DFT results

Ru2P2SeS [P-1], 36% unlike-species pairs, P-1 ordering / revTPSS (remark: doubtful: it includes the strain energy of another functional's geometry) / formation energy per atom -0.47 eV atom⁻¹
Ta2NiCo6Si2 [P3m1] / HSE06 (remark: doubtful: it includes the strain energy of another functional's geometry) / formation energy per atom 0.11 eV atom⁻¹
C16H22Br6F2N2Sn [P-1] / DD-RSH-CAM / calculated Eg 4.11 eV [experimental value: optical gap 2.58 eV]
PtHf3Se8 [P1], Cm-type ordering / r2SCAN+D3(BJ) (remark: doubtful: a label or description may not fit the structure that was computed) / calculated Eg 0.36 eV
Ti2Zr2O [P4/mmm], +0.8% biaxial strain in the (110) plane / PBEsol+DMFT / calculated Eg 0.00 eV
Hf2TaMoGe2 [Pmc21] / r²SCAN / volume 17.5 A^3/atom
tantalum diselenide (TaSe2) [Fmm2], (010)-plane biaxial strain: +2%, cell clamped out of plane / LDA / DOS within ~0.2 eV of EF 0.870 states/eV per atom / ⟨vF⟩ 2.527 10⁵ m/s
RuIn3 [P42/mnm] / r²SCAN / volume 22.5 A^3/atom
Cu4Cr [I4/m], same cell size and shape as CrIr4 / PBEsol / DOS within ~0.2 eV of EF 0.541 states/eV per atom / near-EF spin polarization 24.97 % / largest on-site spin moment 3.261 μ_B
BiSnAu [I4mm] / r2SCAN+rVV10 (remark: doubtful) / ⟨vF⟩ 8.977 10⁵ m/s
HfTaGaC [P-3m1] / r²SCAN / DOS within ~0.2 eV of EF 0.279 states/eV per atom
Na2ScInCl6 [R3], +0.75% uniaxial strain along [1-100] / r²SCAN / calculated lowest direct bandgap 2.804 eV